Computed values

At the HSE06 level, Tm$_3$Rh$_8$Sb$_4$ (space group Fm-3m) (remark: 4f levels left out) shows a theoretical energy band gap of 0.00 eV.
According to DD-RSH-CAM with spin-orbit coupling, strontium carbonate (space group P6$_3$/m) has a theoretical energy band gap of 8.77 eV.
At the HSE06 level, Mo3B4O15 (space group Pm) shows a theoretical energy band gap of 3.61 eV.
According to r2SCAN+rVV10, GaS$_2$ (space group P2$_1$/c) has a theoretical energy band gap of 1.83 eV.
At the r²SCAN level, CsK2Mg4Ga4(NO)F24·H2O (space group P1) shows a theoretical energy band gap of 1.75 eV.
At the r²SCAN level, Ti2RuO6 (space group Cmmm) shows a theoretical energy band gap of 0.00 eV.
According to r²SCAN, Ta$_2$MoC$_2$ (space group Fddd) has a theoretical energy band gap of 0.00 eV.
According to HSE06, NiTi$_2$NbN$_5$ (space group Cm) has a theoretical energy band gap of 1.71 eV.
According to HSE06, Ra$_2$PbMoO$_6$ (space group C2/m) has a theoretical energy band gap of 2.40 eV.
According to r²SCAN, Cd$_2$NiO$_2$(OH)$_2$ (space group R-3m) has a theoretical energy band gap of 1.07 eV.
At the HSE06 level, Li2TiF6 (space group P-31c) shows a theoretical energy band gap of 7.12 eV.
At the r²SCAN level, K$_2$IF (space group P4/nmm) shows a theoretical energy band gap of 4.91 eV.
At the r2SCAN+rVV10 level, Sn$_3$SbAs (space group R-3m) (spin-paired calculation) shows a theoretical energy band gap of 0.00 eV.
At the r²SCAN level, Ca$_2$CoH$_4$ (space group I4/mmm) shows a theoretical energy band gap of 0.00 eV.
According to r²SCAN, CrNi$_2$Ir (space group P4/nmm) has a theoretical energy band gap of 0.00 eV.
At the r²SCAN level, Y$_3$MoN$_5$ (space group Pnma) shows a theoretical energy band gap of 1.75 eV.
At the r²SCAN level, Ga$_2$GeO$_5$ (space group Cmcm) shows a theoretical energy band gap of 3.45 eV.
At the r2SCAN+rVV10 level, Sn2GeAs4 (space group I-42m) shows a theoretical energy band gap of 0.28 eV.
At the r²SCAN level, LaAl (space group Cmcm) shows a theoretical energy band gap of 0.00 eV.
According to r²SCAN, ordered Zr$_{0.25}$Ti$_{0.75}$N (space group Pm-3m) has a theoretical energy band gap of 0.00 eV.
At the HSE06 level, Na$_7$NbO$_6$ (space group P2$_1$3) shows a theoretical energy band gap of 3.46 eV.
At the r2SCAN+rVV10 level, YBi$_2$SbTe$_6$ (space group Pm) shows a theoretical energy band gap of 0.80 eV.
At the HSE06 level, Cu11O8(AsO4)2 (space group P-1) shows a theoretical energy band gap of 1.94 eV.
According to r²SCAN, KBiIrO$_6$ (space group P312) has a theoretical energy band gap of 0.50 eV.
According to HSE06, Mg$_6$Bi$_3$As (space group P-3m1) has a theoretical energy band gap of 0.54 eV.
At the HSEsol level, CsBPO$_4$F (space group P3) shows a theoretical energy band gap of 7.95 eV.
At the rev-vdW-DF2 level, La$_2$SI$_2$ (space group R-3m) shows a theoretical energy band gap of 0.00 eV.
At the HSE06 level, Th$_6$P$_5$ (space group C2/m) (spin-paired calculation) shows a theoretical energy band gap of 0.00 eV.
At the r²SCAN level, BaCuTiTe$_3$ (space group Cmcm) shows a theoretical energy band gap of 0.08 eV.
According to r²SCAN, yttrium(III) phosphate (space group Pnma) has a theoretical energy band gap of 6.19 eV. Experimentally, YPO4 (I41/amd) has a band gap of 8.1 eV.
According to r²SCAN, In7Si2 (space group R-3m) has a theoretical energy band gap of 0.00 eV.
According to HSE06, kesterite Cu2ZnGeS4 (space group I-4) has a theoretical energy band gap of 1.91 eV. Experiment gives it a band gap of 2.25 eV (single crystal, spectroscopic ellipsometry at room temperature).